Computed values

ZrVAg (space group P4/nmm) | rev-vdW-DF2 | E_f -0.03 eV per atom
MnP-type NiSi | r²SCAN (remark: doubtful) | density of states N(E) averaged over approximately EF ± 0.2 eV 0.234 states/eV per atom
2H-MoTe2 | LDA | computed minimum direct energy gap 0.991 eV [measured: smallest direct gap 1.06 eV (spectroscopic ellipsometry)]
Be2SnSiAs4 (space group I-4) | HISS | stiffness matrix element C13 51.12 GPa | stiffness matrix element C33 139.8 GPa | stiffness matrix element C44 70.90 GPa | Poisson's ratio νH in the Hill approximation 0.207 | longitudinal wave speed cL in a polycrystal 5.778 km s⁻¹ | transverse wave speed cT in a polycrystalline solid 3.511 km s⁻¹
MgCd2ZnS4 (space group P3m1) | GGA-PBEsol | mean atomic volume 22.8 Å³ per atom
Sc3Ru2Si (space group P4/mmm) | r²SCAN | electron-phonon resistivity at 300 K 8.7 micro-ohm cm
AuSn (space group Pnma) | HISS | computed Eg 0.00 eV [measured: AuSn (B8_1, P63/mmc): band gap 0 eV (a metal, no gap)]
Ta2IrAl3 (space group P63/mmc) | GGA-PBEsol | density of states N(E) averaged over approximately EF ± 0.4 eV 0.512 states/eV per atom | Hill-averaged shear modulus GH 113.8 GPa | Hill-averaged Young's modulus 286.7 GPa | stiffness matrix element C11 335.5 GPa | stiffness matrix element C12 112.7 GPa | stiffness matrix element C13 134.0 GPa
Zr2TaN3 (space group Immm), in the Zr2VN3 lattice | r²SCAN | wavenumber of the lowest-lying optical phonon at the Brillouin zone centre (negative if imaginary) 61.60 1/cm
Ca2HfZrSb4 (space group P2/m) | HSE06 | mean atomic volume 28.0 Å³ per atom
MgPdF6 (space group Fm-3m) | GGA-PBEsol | E_f -2.10 eV per atom
AgCu2I4 (space group P-42m) | GFN1-xTB (tight binding) | mean atomic volume 33.2 Å³ per atom
VIrSi (space group F-43m) | PBEsol+DMFT | max. long-lived d moment (PM state) 0.000 μB | largest instantaneous d-electron local moment 1.792 μB
Y2AgGa (space group Amm2) | GGA-PBEsol | wavenumber of the lowest-lying optical phonon at the Brillouin zone centre (negative if imaginary) 94.95 1/cm
wurtzite InAs (space group P6_3mc) | r²SCAN | lattice parameter a 4.311 Å | c 7.083 Å | D_calc 5.527 g/cc | average nearest-neighbour interatomic distance 2.643 Å | minimum first-shell coordination distance d_min of In 2.643 Å | distance from In to its farthest first-shell neighbor 2.652 Å [measured: a = 4.274 Å (wurtzite); InAs (phase not stated): density 5.67 g/cm³ (single crystal, 4 K)]
MnZn3O4 (space group P-43m) | HISS | magnetic moment 0.62 μB/atom
FeAuNi (space group I4mm) | BLYP | density of states N(E) averaged over approximately EF ± 0.2 eV 0.956 states/eV per atom | average Fermi velocity 3.090 10⁵ m/s | spin polarization around the Fermi energy -68.24 % | largest single-site spin moment (m_max) 2.716 μB
Sc4AsP2Te (space group Cmmm) | GGA-PBEsol | Debye temperature from elastic wave velocities 436.2 K
RbPN2 (space group Fd-3m) | GAM | Poisson's ratio νH in the Hill approximation 0.223 | longitudinal wave speed cL in a polycrystal 8.633 km s⁻¹ | transverse wave speed cT in a polycrystalline solid 5.152 km s⁻¹ | Debye temperature from elastic wave velocities 717.2 K
Hf2N2O (space group C2/m) | BEEF-vdW | mean atomic volume 13.7 Å³ per atom
1T-HfSe2 (space group P-3m1), +1.2% shear strain between [1-100] and [11-20] | r²SCAN+D3(BJ) | energy relative to the unstrained structure 0.581 meV/atom | stress in shear 0.620 GPa
BaInO6I (space group P312) | r²SCAN (remark: doubtful) | directional harmonic mean hole mass ⟨1/mh*⟩⁻¹ 5.894 m₀
MoNbO4 (space group P-42_1m) | CHGNet 0.3.0 (machine-learned potential) (remark: doubtful: it relaxed to a cell whose proportions differ from the given one's by over 8%) | stiffness matrix element C44 41.05 GPa | Poisson's ratio νH in the Hill approximation 0.389 | longitudinal wave speed cL in a polycrystal 6.564 km s⁻¹ | transverse wave speed cT in a polycrystalline solid 2.803 km s⁻¹ | Debye temperature from elastic wave velocities 406.1 K
PtCuAsS2 (space group Cmc21) | r²SCAN (remark: doubtful: it includes the strain energy of another functional's geometry) | E_f -0.49 eV per atom
Pb4S2SeTe (space group C2/m) | HSE06 (remark: doubtful) | conduction-band effective mass 0.16 m₀
CaBr4 (space group P-1) | r²SCAN | average ε∞ 4.348 | orientationally averaged refractive index in the long-wavelength limit 2.085
Ba2ScO3F (space group P4/nmm), on the lattice of Ba2YO3F | HSEsol | computed minimum direct energy gap 5.380 eV
BaCaCdAs2 (space group Cmc2_1) | PET-MAD-S 1.6 (machine-learned potential) | E_f -1.19 eV per atom
HfTi2SiC4 (space group P3m1) | SevenNet-0 (machine-learned potential) (remark: doubtful: it relaxed to a cell whose proportions differ from the given one's by over 8%; without LO-TO splitting) | highest-frequency Γ mode without LO–TO splitting 727 1/cm
GeSi2 (space group P-3m1), at 1 gigapascals | GFN1-xTB (tight binding) | mean atomic volume 22.5 Å³ per atom
ScNb2Al4 (space group I4/mmm), in the ScW2Al4 lattice | GGA-PBEsol | basal-plane resistivity due to electron-phonon scattering at 300 K 24.89 micro-ohm cm | phonon resistivity ρph parallel to c at T = 300 K 18.73 micro-ohm cm | EPC constant λ 0.280 | electronic MFP λe (T = 300 K) 8.727 nm
SrMgPtGe2 (space group I-4m2) | r²SCAN+D3(BJ)-ATM | mean atomic volume 20.2 Å³ per atom